With r²SCAN+rVV10, we obtain for Co2Mn2TeSe3 [P-3m1] a formation energy of -0.44 eV/atom.

Calculations on LuSe2 [P21/c] with r²SCAN+rVV10 yield a formation energy of -1.69 eV/atom.

Calculations on Nb3Br8 (triniobium octabromide) [P3m1, #156] with r²SCAN+D4 yield a calculated band gap of 0.60 eV. Experimentally, Nb3Br8 (layer-dimerized low-temperature phase, R-3m) has an optical gap of 0.37 eV (single crystal, FTIR transmission spectroscopy).

With DFT-r2SCAN, we obtain for purple gold (AuAl2) a volume of 18.1 Å³/atom. Experimentally, it has a volume of 18.00 Å³/atom (diffraction).

Calculations on BaNi2PtO6 [P312, #149] with PBE+U yield a density of 6.09 g/cm³ and a states at Fermi level of 0.32 per eV per atom.

Calculations on Zn2TaN3 [Cmc2_1, #36] with DFT-PBE yield a density of 7.57 g/cm³, an energy above competing phases of -28 meV/atom and a cohesive energy of 4.86 eV/atom.

With a learned potential, on a structure that the potential relaxed and DFT didn't, we obtain for CuCrO4 (copper(II) chromate) [I-4, #82] a volume by a learned potential, on a structure that it relaxed and DFT didn't of 13.79 Å³ per atom, a formation energy by a learned potential, on a structure that it relaxed and DFT didn't of -1.258 eV per atom and an energy above rivals by a learned potential, on a structure that it relaxed and DFT didn't of 90 meV per atom.

With DFT-r2SCAN, we obtain for ScCuZnP2 [P-3m1, #164] a shear modulus of 57 GPa and a Young's modulus of 144 GPa.

Calculations on Cr2SbO6 [P2_1, #4] with r²SCAN+U yield a formation energy of -2.02 eV/atom.

Calculations on α-tin selenide with DFT-HSE06 yield a calculated least direct gap of 1.02 eV. Experimentally, it has a smallest direct gap of 1.2 eV (orthorhombic, 300 K).

With DFT-PBE, we obtain for LuSbO4 [Cmmm, #65] a calculated least direct gap of 1.21 eV.

Calculations on Li2Mo3Te7I6 [P3, #143] with r²SCAN+D4 yield a calculated band gap of 1.05 eV.

With DFT-r2SCAN, we obtain for Sb2O3 [C2/c] a density of 5.74 g/cm³, an energy above competing phases of 20 meV/atom and a cohesive energy of 4.11 eV/atom. When Sb2O3 (phase not stated) is measured, the density is 5.67 g/cm³ (powder, white pigment, printed as relative density) and the cohesive energy is 4.0547 eV per atom (0 K).

With DFT-PBE, we obtain for Li2BaSiTe4 [I-42m, #121] a formation energy of -0.90 eV/atom.

Calculations on AgMnF3 [I4/mcm, #140] with r²SCAN+U yield a largest atomic moment of 4.21 μB, a magnetisation of 0.00 T and a lead of parallel spins over the best other order of -27.8 meV per magnetic atom.

Calculations on LaScN2 [P4/nmm] with DFT-HSE06 yield a volume of 15.6 Å³/atom.

With DFT-r2SCAN, we obtain for ScCoSi [P-62m, #189] a volume of 14.4 Å³/atom.

With DFT-PBE, we obtain for Ba2CuF6 [Cmce, #64] a density of 5.22 g/cm³, an energy above competing phases of 12 meV/atom and a cohesive energy of 4.69 eV/atom.

With DFT-r2SCAN, we obtain for K2Ag2GeSe4 [C2/c, #15] a calculated least direct gap of 1.84 eV.

With DFT-PBE, we obtain for K3FeS4 [Fmm2, #42] a density of 2.20 g/cm³ and a cohesive energy of 3.25 eV/atom.

With DFT-r2SCAN, we obtain for Li2CrN2 [P2_1/c, #14] a calculated band gap of 0.34 eV.

Calculations on Cs2Cu4ClF11 [P21] with DFT-r2SCAN yield a volume of 15.6 Å³/atom.

With DFT-PBE, we obtain for Cs4GeS4 [P4_2/nmc, #137] a net magnetic moment of 0.00 μB/atom.

Calculations on ZnCoSe2 [P-4m2, #115] with DFT-r2SCAN yield a density of 5.34 g/cm³, an energy above competing phases of 4 meV/atom and a cohesive energy of 3.39 eV/atom.